Within PBE+D3(BJ), a substitutional vanadium impurity at the Ti site in trigonal Hf₂TiSe₆ (#164) (1 in 4) is found to have a lattice parameter a of 3.641 Å, a cell length c of 17.93 Å, an average bond length at the dopant site (6 nearest neighbors) of 2.549 Å and a ΔV/V (per-atom volumes) of -0.598 %. monoclinic GeTi₃O₈ (#12) was studied in DFT-r2SCAN, where its lattice parameter a equals 9.092 Å, its unit-cell parameter b equals 5.881 Å and its cell length c equals 4.551 Å. orthorhombic MgCuSe₂ (#31) was studied in DFT-PBEsol, where its lattice parameter a equals 4.006 Å, its unit-cell parameter b equals 6.988 Å, its cell length c equals 6.533 Å, its ρ_calc equals 4.464 g/cm³, its ⟨dNN⟩ equals 2.410 Å and its shortest interatomic distance equals 2.358 Å. CdMg3O4 (Amm2) was studied in DFT-PBEsol, where its lattice parameter a equals 3.326 Å, its unit-cell parameter b equals 7.903 Å and its cell length c equals 8.221 Å. Within DFT-PBEsol, a substitutional N impurity at the O site (next to 4 Zn) in tetragonal MgZn₃O₄ (#115) (1 in 16) is found to have a lattice parameter a of 3.210 Å, a cell length c of 9.144 Å, an average bond length at the dopant site (4 nearest neighbors) of 1.931 Å and a ΔV/V (per-atom volumes) of -0.107 %. tetragonal HfSnO₄ (#115) was studied in DFT-PBE, where its lattice parameter a equals 3.594 Å, its cell length c equals 5.404 Å, its ρ_calc equals 8.591 g/cm³, its ⟨dNN⟩ equals 2.050 Å and its average bond length from Sn to its 4 closest atoms equals 2.061 Å. A substitutional Mo impurity at the Hf site in rhombohedral HfZr₃TiN₅ (#160) (1 in 4) was studied in DFT-r2SCAN, where its lattice parameter a equals 3.187 Å, its cell length c equals 38.89 Å, its average bond length at the dopant site (6 nearest neighbors) equals 2.281 Å and its ΔV/V (per-atom volumes) equals -0.637 %. monoclinic Ga₂AlSb₃ (#6) was studied in DFT-r2SCAN, where its lattice parameter a equals 7.528 Å, its unit-cell parameter b equals 4.354 Å and its cell length c equals 10.65 Å. A substitutional Fe impurity at the Nb site in trigonal NbMoSe₃Te (#156) (1 in 4) was studied in r2SCAN+rVV10, where its lattice parameter a equals 3.408 Å, its cell length c equals 13.28 Å, its average bond length at the dopant site (6 nearest neighbors) equals 2.543 Å and its ΔV/V (per-atom volumes) equals -1.706 %. galaxite (manganese(II) aluminate) was studied in DFT-r2SCAN, where its lattice parameter a equals 8.189 Å. Experiment gives it a = 8.26 Å (spinel). corundum-type diindium trioxide was studied in DFT-PBE, where its lattice parameter a equals 5.578 Å, its cell length c equals 14.75 Å, its ρ_calc equals 6.959 g/cm³, its ⟨dNN⟩ equals 2.156 Å and its shortest interatomic distance equals 2.156 Å. Experimentally, it has a = 5.487, c = 14.51 Å (α, corundum) and a density of 7.31 g/cm³ (corundum type, calculated from cell). Within DFT-r2SCAN, a substitutional Bi impurity at the Sn site (next to 4 Si) in trigonal SnGeSi (#156) (1 in 8) is found to have a lattice parameter a of 4.190 Å, a cell length c of 10.29 Å, an average bond length at the dopant site (4 nearest neighbors) of 2.704 Å and a ΔV/V (per-atom volumes) of 1.357 %. Within DFT (LDA), Li substituting for Na in NaNbO3 (R3c) (1 in 8) is found to have a lattice parameter a of 5.397 Å, a cell length c of 13.60 Å, an average bond length at the dopant site (6 nearest neighbors) of 2.238 Å and a ΔV/V (per-atom volumes) of -0.919 %. tetragonal SnSb (tin antimonide) (#123) was studied in DFT-PBE, where its lattice parameter a equals 3.079 Å, its cell length c equals 6.216 Å, its ρ_calc equals 6.778 g/cm³, its ⟨dNN⟩ equals 3.079 Å and its shortest interatomic distance equals 3.079 Å. As measured, SnSb (B1, Fm-3m) has a density of 6.94 g/cm³. Within DFT-PBEsol, trigonal GaAlAsSb (#156) is found to have a lattice parameter a of 4.160 Å and a cell length c of 6.868 Å. Within DFT (LDA), cubic Sc₂CuAl (#225) is found to have a lattice parameter a of 6.536 Å, a ρ_calc of 4.292 g/cm³, a ⟨dNN⟩ of 2.830 Å and an average bond length from Cu to its 8 closest atoms of 2.830 Å. ferroelectric SnPS₃ was studied in DFT-r2SCAN, where its lattice parameter a equals 6.598 Å, its unit-cell parameter b equals 7.580 Å and its cell length c equals 11.85 Å. When it is measured, a = 6.523 Å (293 K, X-ray powder diffraction, on the paper's own axes). Within DFT-PBE, a substitutional Ga impurity at the Al site in Ti₂AlC MAX phase (#194) (1 in 8) is found to have a lattice parameter a of 3.069 Å, a cell length c of 13.71 Å, an average bond length at the dopant site (12 nearest neighbors) of 2.974 Å and a ΔV/V (per-atom volumes) of -0.149 %. A substitutional P impurity at the S site (site 6 of 6) in trigonal Mo₃VS₆Te₂ (#156) (1 in 18) was studied in PBE+D3(BJ), where its lattice parameter a equals 3.236 Å, its cell length c equals 24.60 Å, its average bond length at the dopant site (3 nearest neighbors) equals 2.431 Å and its ΔV/V (per-atom volumes) equals -0.439 %. Within DFT-PBEsol, a substitutional As impurity at the Si site (site 1 of 4) in monoclinic Ti₂SiGe (#6) (1 in 8) is found to have a lattice parameter a of 7.466 Å, a unit-cell parameter b of 3.632 Å, a cell length c of 8.908 Å, an average bond length at the dopant site (12 nearest neighbors) of 2.806 Å and a ΔV/V (per-atom volumes) of 0.731 %. Mn substituting for Al (site 2 of 3) in Al3InGa2N6 (P1) (1 in 9) was studied in DFT-PBE, where its lattice parameter a equals 5.210 Å, its unit-cell parameter b equals 5.615 Å, its cell length c equals 5.622 Å, its average bond length at the dopant site (4 nearest neighbors) equals 1.996 Å and its ΔV/V (per-atom volumes) equals 0.648 %. Within DFT-PBE, AgCuAs2Te2 (Pmn21) is found to have a lattice parameter a of 4.362 Å, a unit-cell parameter b of 12.79 Å and a cell length c of 5.946 Å. Within DFT-PBEsol, In2Ga3As5 (C2) is found to have a lattice parameter a of 12.99 Å, a unit-cell parameter b of 5.831 Å, a cell length c of 9.189 Å, a ρ_calc of 5.466 g/cm³, a ⟨dNN⟩ of 2.489 Å and a cell angle beta (conventional cell) of 134.8 deg. A substitutional La impurity at the Ba site in hexagonal BaSrZn₂Ge₂ (#187) (1 in 4) was studied in DFT-PBE, where its lattice parameter a equals 4.380 Å, its cell length c equals 9.415 Å, its average bond length at the dopant site (12 nearest neighbors) equals 3.460 Å and its ΔV/V (per-atom volumes) equals -2.524 %. Within DFT-PBEsol, trigonal Cd₂STe (#156) is found to have a lattice parameter a of 4.355 Å, a cell length c of 7.160 Å, a ρ_calc of 5.430 g/cm³, a ⟨dNN⟩ of 2.601 Å and an average bond length from S to its 4 closest atoms of 2.582 Å. Within PBE+D3(BJ), a substitutional Br impurity at the S site (next to 3 Nb) in trigonal NbSnS₄ (#164) (1 in 16) is found to have a lattice parameter a of 3.547 Å, a cell length c of 11.56 Å, an average bond length at the dopant site (3 nearest neighbors) of 2.794 Å and a ΔV/V (per-atom volumes) of 3.328 %. A substitutional Ni impurity at the Ru site in rhombohedral RuIr (#166) (1 in 16) was studied in DFT-r2SCAN, where its lattice parameter a equals 2.695 Å, its cell length c equals 13.22 Å, its average bond length at the dopant site (12 nearest neighbors) equals 2.690 Å and its ΔV/V (per-atom volumes) equals -0.516 %. Within PBE+D3(BJ), a substitutional In impurity at the Mn site in orthorhombic MnCl₂ (manganous chloride) (#68) (1 in 8) is found to have a lattice parameter a of 5.502 Å, a unit-cell parameter b of 5.503 Å, a cell length c of 10.26 Å, an average bond length at the dopant site (4 nearest neighbors) of 2.597 Å and a ΔV/V (per-atom volumes) of 3.843 %. Within DFT-PBEsol, monoclinic LaTaO₄ (lanthanum orthotantalate) (#12) is found to have a lattice parameter a of 13.95 Å, a unit-cell parameter b of 3.998 Å, a cell length c of 7.372 Å, a ρ_calc of 6.437 g/cm³, a ⟨dNN⟩ of 1.999 Å and a cell angle beta (conventional cell) of 105.6 deg. Within PBE+D3(BJ), rhombohedral NbS₂ (niobium(IV) sulfide) (#166) is found to have a lattice parameter a of 3.318 Å, a cell length c of 17.78 Å, a ρ_calc of 4.615 g/cm³, a ⟨dNN⟩ of 2.466 Å and an average spacing between adjacent layers of 5.928 Å. In experiments on NbS2 (rhombohedral, R3m), the density is 4.4 g/cm³ (298 K). A substitutional Sb impurity at the Sn site (site 2 of 4) in monoclinic Pb₂Sn₄S₃Se₃ (#6) (25% Sb) was studied in DFT-PBE, where its lattice parameter a equals 7.252 Å, its unit-cell parameter b equals 4.247 Å, its cell length c equals 10.61 Å, its average bond length at the dopant site (6 nearest neighbors) equals 2.943 Å and its ΔV/V (per-atom volumes) equals -0.602 %. Within DFT-r2SCAN, a substitutional O impurity at the N site (site 3 of 4) in orthorhombic Ta₅NbN₆ (#25) (1 in 12) is found to have a lattice parameter a of 2.941 Å, a unit-cell parameter b of 8.681 Å, a cell length c of 5.095 Å, an average bond length at the dopant site (6 nearest neighbors) of 2.253 Å and a ΔV/V (per-atom volumes) of 0.172 %.